First-principles data

tetragonal Cu2S (P43212) / r²SCAN / volume 15 Å³/atom [experiment: volume = 15.02 Å³/atom (diffraction)]
trigonal TiPtSe3Te (P3m1) / HSE06+D3(BJ) / lowest optical phonon at the zone centre (negative if imaginary) 41.73 cm⁻¹
wurtzite-stannite Ag2ZnSiS4, -1% biaxial strain in the (001) plane / PBEsol / volume 20 Å³/atom
rhombohedral Li4NCl (R-3m), +0.5% biaxial strain in the (0001) plane / LDA / energy relative to the unstrained cell 0.178 meV/atom / mean in-plane stress, positive in tension 0.632 GPa